{"compound": "BiGePPb", "space_group": "R3m", "system": "constrained to the PbSnPBi lattice", "method": "r2SCAN", "theoretical bandgap energy [eV]": 0.00}
{"compound": "Al5Ir", "space_group": "R-3c", "system": "(0001) in-plane biaxial strain of +0.8%", "method": "PBE", "theoretical bandgap energy [eV]": 0.00}
{"compound": "WCoCuAl", "space_group": "P4mm", "system": "+1% uniaxial strain along [100]", "method": "PBEsol", "theoretical bandgap energy [eV]": 0.00}
{"compound": "layered perovskite Sr2MoO4", "space_group": "I4/mmm", "system": "-2.4% uniaxial strain along [110]", "method": "PBEsol", "theoretical bandgap energy [eV]": 0.00, "experiment": "unstrained Sr2MoO4 (I4/mmm): band gap 0 eV (a metal, no gap)"}
{"compound": "O5SnW", "space_group": "Pm", "system": "(010) in-plane biaxial strain of +1.5%", "method": "r2SCAN", "theoretical bandgap energy [eV]": 1.21}
{"compound": "wurtzite SiGe", "space_group": "P63mc", "system": "-2.4% biaxial strain in the (0001) plane", "method": "PBEsol", "theoretical bandgap energy [eV]": 0.21, "experiment": "Si0.5Ge0.5 (alloy, amorphous): optical gap 1.45 eV (film, hydrogenated a-Si,Ge:H, about 50 at.% Ge, glow discharge, Tauc plot)"}
{"compound": "CdI2-type HfSe2", "system": "(0001) in-plane biaxial strain of +3%", "method": "rev-vdW-DF2", "theoretical bandgap energy [eV]": 0.56, "experiment": "unstrained HfSe2 (P-3m1): band gap 1.24 eV (300 K, transmittance and thermoreflectance)"}
{"compound": "OSn", "space_group": "Pmn2_1", "system": "(010) in-plane biaxial strain of +0.5%", "method": "PBE+D3(BJ)", "theoretical bandgap energy [eV]": 1.27, "experiment": "unstrained OSn (P4/nmm): band gap 0.7 eV (indirect, approximate)"}
{"compound": "O4Sn3Zn", "space_group": "Pmm2", "system": "(001) in-plane biaxial strain of -2.25%", "method": "HSE06@PBE", "theoretical bandgap energy [eV]": 0.60}
{"compound": "A15 IrTi3", "method": "PBEsol", "theoretical bandgap energy [eV]": 0.00, "experiment": "band gap 0 eV (A15, a metal, no gap)"}
{"compound": "S5SeSn2Ti", "space_group": "P3m1", "system": "+0.75% uniaxial strain parallel to [0001]", "method": "GLLB-SC", "theoretical bandgap energy [eV]": 0.53}
{"compound": "W2Fe4ZnSn", "space_group": "R-3m", "system": "spins ferromagnetic", "method": "PW91", "theoretical bandgap energy [eV]": 0.00}
{"compound": "CaF4Pb", "space_group": "P4/nmm", "method": "PBE+D3(BJ)", "theoretical bandgap energy [eV]": 4.21}
{"compound": "2H-GaP", "method": "GW (G₀W₀@PBE)", "theoretical bandgap energy [eV]": 2.04, "experiment": "GaP (P63mc): band gap 2.19 eV (nanostructure, film, 10 K, photoluminescence excitation)"}
{"compound": "CaGe2", "space_group": "P6_3mc", "system": "(0001)-plane biaxial strain: +3%, cell clamped out of plane", "method": "PBEsol", "theoretical bandgap energy [eV]": 0.00}
{"compound": "AgBSi", "space_group": "P6_3/mmc", "system": "P = 10 GPa", "method": "r2SCAN", "theoretical bandgap energy [eV]": 0.00}
{"compound": "Cd2HgMg2Se5", "space_group": "P3m1", "method": "HSE06@PBE", "theoretical bandgap energy [eV]": 0.99}
{"compound": "Hf2S3Se", "system": "2D sheet", "method": "HSE06", "theoretical bandgap energy [eV]": 1.70}
{"compound": "SiVZr", "space_group": "P4/nmm", "system": "+3% [001]/[100] shear strain", "method": "LDA", "theoretical bandgap energy [eV]": 0.00}
{"compound": "BaPb2Se7Zr", "space_group": "Imma", "method": "B3LYP", "theoretical bandgap energy [eV]": 0.84}
{"compound": "Ge2Te5Y2", "space_group": "P-3m1", "method": "LDA", "theoretical bandgap energy [eV]": 0.86}
{"compound": "SiCu3", "space_group": "Pm-3m", "method": "PBE", "theoretical bandgap energy [eV]": 0.00}
{"compound": "O3SnSr", "space_group": "R-3", "system": "-1% uniaxial strain parallel to [0001]", "method": "PBE+D3", "theoretical bandgap energy [eV]": 2.54, "experiment": "unstrained O3SnSr (Pnma): band gap 4.0 eV (approximate value)"}
{"compound": "ZrSSe", "space_group": "R3m", "method": "HSE06@PBE", "theoretical bandgap energy [eV]": 1.01, "experiment": "ZrSSe (P-3m1): band gap 1.46 eV (single crystal, n-type, approximate)"}